cobalt(II) bromide (CoBr2) (P-3m1); vdW-DF-cx (remark: in its own antiferromagnetic order); magnetization M: 0.00 μ_B/atom
AlB2-type MgB2 (P6/mmm); HSEsol; heat of formation: -0.13 eV per atom [observed: formation enthalpy -51.5 kJ/mol (calorimetry)]
NaCl-type strontium sulfide; r2SCAN+rVV10; volume per atom: 27.2 A^3/atom [observed: volume 27.26 Å³/atom (diffraction)]
Sr3Cr2O8 (R-3m); PBE+U; magnetization M: 0.15 μ_B/atom [observed: Sr3Cr2O8 (monoclinic, orbitally ordered, C2/c): saturation moment per atom 0.1515 μB (single crystal, in a saturating field, 1.5 K, pulsed high-field magnetisation)]
β-gallium oxide (C2/m); r²SCAN; cell length a: 12.264 Å; b-axis lattice constant: 3.043 Å; lattice constant c: 5.810 Å; crystallographic angle β: 103.78 degrees [observed: a = 4.982, c = 13.433 Å (298 K, on the paper's own axes)]
calcite calcium carbonate (R-3c); RPBE; heat of formation: -2.15 eV per atom [observed: formation enthalpy -1207 kJ/mol (marble (calcite), 298 K)]
Rb3Sb2Br9 (P-3m1), geometry: r2SCAN-rVV10; G₀W₀@r2SCAN; theoretical bandgap energy: 3.13 eV [observed: optical gap 2.48 eV]
Gd5Si3 (P63/mcm); rev-vdW-DF2; heat of formation: -0.68 eV per atom
Pd(IO3)2 (Pbca); r2SCANh; theoretical minimum vertical gap between the valence and conduction bands: 2.58 eV
cobalt triphosphide (CoP3) (Im-3); r2SCAN+rVV10; elastic modulus C33: 350 GPa; elastic modulus C44: 126 GPa; elastic modulus C66: 126 GPa
thorium sesquisulfide (Th2S3) (Pnma); optB86b-vdW; cell length a: 10.853 Å; b-axis lattice constant: 3.919 Å; lattice constant c: 10.815 Å [observed: a = 10.99, b = 3.96, c = 10.85 Å (diffraction, on the paper's own axes)]
rhenium monosilicide (ReSi) (P213); revPBE; volume per atom: 13.9 A^3/atom [observed: volume 13.61 Å³/atom (diffraction)]
scheelite-type PbWO4 (I41/a); vdW-DF-cx; cell length a: 5.466 Å; lattice constant c: 11.991 Å [observed: a = 5.445, c = 12.05 Å (scheelite)]
CrB (Cmcm); AM05; heat of formation: -0.60 eV per atom [observed: formation enthalpy -75.4 kJ/mol, or -0.391 eV/atom (orthorhombic)]
rock-salt HfC (Fm-3m), on the r2SCAN structure; RPA; compression modulus: 244 GPa [observed: bulk modulus 241 GPa (298 K)]
Nb5Ge3 (I4/mcm); MS2; heat of formation: -0.59 eV per atom
monoclinic potassium lutetium tungstate; HSEsol (remark: the highest of several in any direction); LO phonon frequency at Γ: 978 cm-1
gamma-silicon nitride (Fd-3m); HSE; theoretical minimum vertical gap between the valence and conduction bands: 4.82 eV [observed: band gap 4.8 eV (c (cubic))]
sodium telluride (Na2Te) (Fm-3m); revPBE; theoretical bandgap energy: 2.09 eV
epsilon-Cu3Sn (Cmcm); r2SCAN+D4; heat of formation: 0.02 eV per atom [observed: Cu3Sn (ε): formation enthalpy -30 kJ/mol]
La5Si3 (I4/mcm); r2SCAN0; spin magnetic moment μ_S on the lanthanum atom: 0.34 Bohr magnetons
YNiAl2 (Cmcm); PET-OMATPES (a learned potential that was trained on r2SCAN), at its own relaxed structure and not DFT's; volume per atom: 17.7 A^3/atom
CeRu2Si2 (I4/mmm); PBEsol, at 300 K with vibrations, on the crystal relaxed again in that; volume per atom: 16.7 A^3/atom [observed: volume 17.15 Å³/atom (diffraction)]
strontium lithium nitridoaluminate (LiSrAl3N4) (P-1); vdW-DF2; volume per atom: 12.1 A^3/atom